Compound; Space group; Case; measured; Method; Remark; Result
GaCo4Mn15; No. 123; -; -; r²SCAN; -; net moment 1.16 μB/atom
(010) AlYTe3 surface; No. 40; -; -; r²SCAN+rVV10; -; ionization energy 5.72 eV
ZnAg2SiTe4; No. 82; temperature: 300; -; HSE; -; "lattice thermal conductivity in its best direction at 300 K by the Boltzmann equation in HSE06 1.40 W/(m K); mean lattice thermal conductivity with one isotope of each element at 300 K by the Boltzmann equation in HSE06 1.41 W/(m K); share of the heat-carrying phonons' scattering that is by four-phonon collisions at 300 K by the Boltzmann equation in HSE06 21.0 %; free path beyond which half of the heat is carried at 300 K by the Boltzmann equation in HSE06 70.6 nm; lattice thermal conductivity along a at 300 K by the Boltzmann equation in HSE06 1.40 W/(m K); lattice thermal conductivity along b at 300 K by the Boltzmann equation in HSE06 1.40 W/(m K)"
thorium monosulphide (ThS); No. 225; compare: mixture; volume = 22.93 Å³/atom (diffraction), formation enthalpy = -94.5 kcal/mol, or -2.05 eV/atom (single crystal, 298 K); RPBE; -; "volume in RPBE 23.72 Å³ per atom; formation energy in RPBE -1.743 eV per atom"
CoTiO3; R-3; -; -; r²SCAN+U; -; net moment 0.00 μB/atom
TaCuCs2Se4; No. 70; -; -; HSE; -; theoretical band gap 2.88 eV
Ruddlesden-Popper Al2Sm2SrO7; -; -; -; r²SCAN; 4f moments left out; net moment 0.00 μB/atom
lanthanum gallium oxide (LaGaO3); No. 221; -; LaGaO3 (Pnma): band gap = 4.4 eV; evGW0; -; theoretical band gap 5.30 eV
ordered Mg0.25Zn0.75O; No. 221; -; -; AFQMC on the volume (with the RPA's size correction); -; "volume by AFQMC 9.69 Å³ per atom; correction by AFQMC to the volume 0.7 %; bulk modulus by AFQMC 141 GPa"
(11-21) Ca3Si4 surface; No. 176; -; -; r²SCAN; may be polar; surface energy 0.95 J/m2
Ir7Sc4Si6; No. 229; -; -; r²SCAN with the coupling to phonons; -; Sommerfeld coefficient γ in r2SCAN 18.64 mJ/(mol K²)
In2V2O7; Fd-3m; -; -; r²SCAN+U; -; energy of formation -2.16 eV/atom
ordered Ba0.8Sr0.2O; No. 87; -; -; AFQMC on cohesion (with the RPA's size correction); -; "cohesive energy by AFQMC 5.12 eV per atom; share of the cohesive energy that comes from correlation 40 %"
AlSiS; No. 63; -; -; HSE; -; theoretical band gap 1.29 eV
magnesium monoxide (MgO); No. 225; -; bulk modulus = 162 GPa (halite); r²SCAN; -; bulk modulus 167 GPa
(111) Ni2Y3Si2 surface; No. 57; -; -; r²SCAN; -; work function 3.05 eV